When magnesium zinc oxide (MgZn3O4) (Cm, monoclinic) is calculated with PBE, the a-axis lattice constant is 11.96 angstrom, the b lattice parameter is 3.293 angstrom, the lattice parameter c is 5.679 angstrom, the ρ is 4.801 g/cm3, the mean NN distance is 1.993 angstrom and the cell angle beta (conventional cell) is 118.3 °.

In the lab, unstrained LaMg (Pm-3m) shows a volume of 31.29 Å³/atom (diffraction). We ran PBE on B2 LaMg (Pm-3m) (+1% biaxial strain in the (110) plane) and found that its cell volume per atom is 31.7 Å³/atom.